Compound	Symmetry	Case	Functional	Remark	Result	measured
B3Ta3N8	Pm	-	GGA-PBE	-	⟨d⟩ from the Ta site to its 4 NNs 1.959 Å	-
zinc-blende gallium monophosphide	F-43m	uniaxial strain ε = -1% along [110]	LDA	without LO-TO splitting	highest optical phonon frequency at Γ 372 1/cm	unstrained GaP (F-43m): highest zone-centre phonon = 364.2 cm⁻¹ (far-infrared ellipsometry)
TaWSe4	C2/m	+3% uniaxial strain along [001]	vdW-DF	doubtful	density of states within about 0.4 eV of the Fermi energy 0.454 states/eV per atom	-
CaCdSb2Zn	P3m1	biaxially strained by +1% in the (0001) plane	GGA-PBE	-	density of states within about 0.2 eV of the Fermi energy 0.047 states/eV per atom; total energy per atom referenced to zero strain 1.286 meV/atom; average in-plane stress (tensile positive) 0.776 GPa	-
AlW	P-6m2	-	EAM (force field)	doubtful: it relaxed to a cell whose proportions differ from the given one's by over 8%; without LO-TO splitting	highest optical phonon frequency at Γ 263 1/cm	-
YSc2InN4	I4/mmm	+4.5% shear strain between [110] and [001]	PET-MAD-S 1.6+D3(BJ) (machine-learned potential)	-	total energy per atom referenced to zero strain 9.975 meV/atom; shearing stress (τ) 5.758 GPa	-
L11 CoPt	R-3m	spins ferromagnetic	GGA-PBEsol	-	unit-cell parameter a 2.665 Å; unit-cell parameter c 12.73 Å; D_calc 16.16 g/cm^3; avg. NN distance r_NN 2.621 Å	CoPt (phase not stated): density = 15.74 g/cm³ (annealed, partially ordered)
AlO6Pb2Ta	P4/mmm	-	MACE-MPA-0 (machine-learned potential)	-	elastic tensor component C44 105.3 GPa	-
Nb4Zn3Al6Si3	Pmm2	-	GGA-PBEsol	-	volume 15.0 Å3/atom	-
Co2FeMg	P4/mmm	-	EAM (force field)	doubtful: it relaxed to a cell whose proportions differ from the given one's by over 8%; without LO-TO splitting	highest optical phonon frequency at Γ 295 1/cm	-
Al2GaInP4	R3m	-	GFN1-xTB (tight binding)	-	volume 22.7 Å3/atom	-
S8Sn2WZr	C2/m	-	MACE-MPA-0 (machine-learned potential)	-	enthalpy of formation -0.68 eV/atom	-
TaTi	Cmmm	biaxially strained by +1% in the (010) plane	EAM (force field)	-	volume 18.1 Å3/atom	-
zinc-blende GaAs	F-43m	+1.5% biaxial strain in the (001) plane, other dimensions held	rSCAN	-	total energy per atom referenced to zero strain 5.189 meV/atom; average in-plane stress (tensile positive) 2.395 GPa	-
Ru3Ir5	Amm2	+2.4% biaxial strain in the (001) plane	LDA	doubtful: the k-mesh, or the interpolation on it, may be too coarse	density of states within about 0.2 eV of the Fermi energy 1.050 states/eV per atom	-
InN2Y	C2/m	uniaxial strain ε = -2% along [100]	GGA-PBEsol	-	total energy per atom referenced to zero strain 4.761 meV/atom; uniaxial tensile stress (negative in compression) -5.553 GPa	-